When Mo₂GeC (P4̄m2, #115) is calculated with DFT-PBE (remark: doubtful), the V/N is 16.1 A^3/atom. When ordered Ge₀.₂₅Si₀.₇₅ (Pmm2, #25) (under 1 GPa) is calculated with DFT-PBEsol, the orientationally averaged effective hole mass (harmonic average) is 0.186 m_0. Experimentally, GaN (P63mc) has a bulk modulus of 193 GPa (hexagonal, isotropic Voigt average from measured single-crystal stiffnesses). We ran DFT (LDA) on GaN and found that its bulk elastic modulus is 199 GPa. When CuGaSSe (P3m1, #156) is calculated with PBE+D3, the N(E) within ~0.2 eV of EF is 0.261 states/eV per atom and the mean Fermi velocity ⟨vF⟩ is 2.400 10⁵ m/s. When BaSc₂SnO₆ (R32, #155) (under 12 GPa) is calculated with rigid-ion Morse (force field), the V/N is 12.3 A^3/atom. As measured, Ge3N4 (Fd-3m) has a highest zone-centre phonon of 854 cm⁻¹ (polycrystal, Raman). We ran DFT-PBE on gamma-Ge₃N₄ (Fd3̄m, #227) (remark: without LO-TO splitting) and found that its top zone-centre optical mode is 795 cm-1. We ran GW (G0W0@PBE) on NaLiCl2 (P4/mmm) (-4.5% biaxial strain in the (001) plane, other dimensions held) and found that its computed band gap is 8.61 eV. When ordered Hf₀.₂₅Ti₀.₂₅Zr₀.₅O₂ (I4̄2m, #121) is calculated with DFT-PBE, the lowest zone-centre optic mode frequency (negative when imaginary) is 99.21 cm-1, the ε∞ (isotropic average) is 5.587, the mean long-wavelength refractive index is 2.364 and the ne − no is -0.166. When Mg₃Hf₂O₇ (Cmc2₁, #36) (biaxially strained by +1.5% in the (001) plane) is calculated with PBE0@PBE, the computed lowest direct band-gap energy E_dir is 6.670 eV. We ran GLLB-SC on ordered In₀.₂₅Al₀.₇₅As (P4̄3m, #215) and found that its electron band mass is 0.14 m_0. When LiAg₃H₄F₈ (R3̄m, #166) (under 3 GPa) is calculated with DFT (LDA), the computed band gap is 1.55 eV. Measurements on AlP (F-43m) find a smallest direct gap of 3.6 eV (cubic, 4.2 K, at Γ point). We ran DFT-HSE06 on zinc blende AlP (F4̄3m, #216) and found that its computed lowest direct band-gap energy E_dir is 4.168 eV. When LiNbO3-type NiTiO₃ is calculated with WC, the computed band gap is 1.04 eV. When ZrPtS₄ (P2/c, #13) is calculated with HSE06@PBE, the computed band gap is 1.58 eV. We ran HSE06@PBE on CdPbSSe (Cm, #8) and found that its computed band gap is 1.87 eV. Experiment gives WSi2 (I4/mmm) a shear modulus of 204 GPa and a Young's modulus of 468 GPa. When tetragonal WSi₂ is calculated with DFT-PBE, the Hill-averaged shear modulus GH is 189.3 GPa, the VRH-averaged elastic modulus E is 440.9 GPa and the structural energy difference relative to the P6222 form is -67.85 meV atom⁻¹.